[PBEsol] Pd₃AgCoIn (No. 156): net magnetic moment μ = 0.34 μ_B/atom
[PBE+rVV10L] β-cobalt: net magnetic moment μ = 1.62 μ_B/atom [experimental value: saturation moment per atom 1.751 μB (fcc, extrapolated from measurements above the hcp-fcc transformation)]
[PBEsol] FeCoNi₂ (No. 51), biaxially strained by +1.6% in the (001) plane: net magnetic moment μ = 1.36 μ_B/atom
[LAK] VTa₂NbO₈ (No. 35): net magnetic moment μ = 0.33 μ_B/atom
[PBE+U] NiFeAlO4 (Imma): net magnetic moment μ = 0.43 μ_B/atom [experimental value: NiFeAlO4 (spinel, Fd-3m): saturation moment per atom 0.0914 μB]
[PBE] Cu4O3 (I41/amd), -4.5% biaxial strain in the (001) plane: net magnetic moment μ = 0.14 μ_B/atom
[PBEsol] ScMnCo (No. 74), shear strain of +3.38% between the [010] and [001] directions (remark: not the ground state): net magnetic moment μ = 0.39 μ_B/atom
[PBE] Zr₉V₄Rh (No. 194): net magnetic moment μ = 0.00 μ_B/atom
[PBE] tetrataenite (NiFe), biaxially strained by +3% in the (110) plane: net magnetic moment μ = 1.58 μ_B/atom [experimental value: unstrained Fe0.5Ni0.5 (alloy, Fm-3m): saturation moment per atom 1.65 μB (magnetisation)]
[r²SCAN] VFeP2S6 (C2), at 2 GPa: net magnetic moment μ = 0.10 μ_B/atom
[r²SCAN] LiCoCrF6 (P-31c): net magnetic moment μ = 0.33 μ_B/atom
[PBE] CaMnPt6Al3 (P63/mmc): net magnetic moment μ = 0.00 μ_B/atom
[HSE06] alpha-Sr2VO4 (I4/mmm), +1.5% biaxial strain in the (110) plane: net magnetic moment μ = 0.14 μ_B/atom
[PBEsol] Pb₂BiVO₆ (No. 123) (remark: not the ground state): net magnetic moment μ = 0.10 μ_B/atom
[LDA] CrPb (No. 194), in the unit cell of CrSb: net magnetic moment μ = 1.44 μ_B/atom
[PBE+U] BiFePbO₅ (No. 12): net magnetic moment μ = 0.00 μ_B/atom
[LDA] Hf₂ZrVSe₈ (No. 164), biaxially strained by +2% in the (0001) plane: net magnetic moment μ = 0.09 μ_B/atom
[r²SCAN] FePtB (No. 69): net magnetic moment μ = 0.93 μ_B/atom
[r²SCAN] Ba₂CrP₂O₉ (No. 11): net magnetic moment μ = 0.14 μ_B/atom
[PBEsol] CrTe2, sheet, +0.8% uniaxial strain along a shortest lattice vector: net magnetic moment μ = 0.79 μ_B/atom
[PBEsol] Co₂Pt₃PdSi₃ (No. 38), ε_[100] = +0.75%, uniaxial: net magnetic moment μ = 0.22 μ_B/atom
[optB86b-vdW] VSn₂S₄Se₂ (No. 156): net magnetic moment μ = 0.11 μ_B/atom
[revTPSS] Mn4Bi3As (P-6m2), on the lattice of Mn4Sb3As: net magnetic moment μ = 1.64 μ_B/atom
[PBE+U] Rb₂K₄Cr₂O₇ (No. 14): net magnetic moment μ = 0.00 μ_B/atom
[RPBE] CrFeO₃ (No. 148): net magnetic moment μ = 0.40 μ_B/atom
[SCAN] AuFeSe₂ (No. 160): net magnetic moment μ = 1.04 μ_B/atom
[PBEsol] TaAgCo₂ (No. 123), in the unit cell of TaRuCo₂: net magnetic moment μ = 0.00 μ_B/atom
[PBE] Fe₂RuPd (No. 47), in the unit cell of Fe₂CoPd: net magnetic moment μ = 1.28 μ_B/atom
[PBE+U] HgCoF₄ (No. 60): net magnetic moment μ = 0.00 μ_B/atom
[LDA] CoNiIn (P3m1): net magnetic moment μ = 0.30 μ_B/atom
[PBEsol] Mn2PtNi5 (P4/mmm), -2% uniaxial strain along [100]: net magnetic moment μ = 1.15 μ_B/atom
[PBE] Nb₂VCN₂ (No. 164): net magnetic moment μ = 0.13 μ_B/atom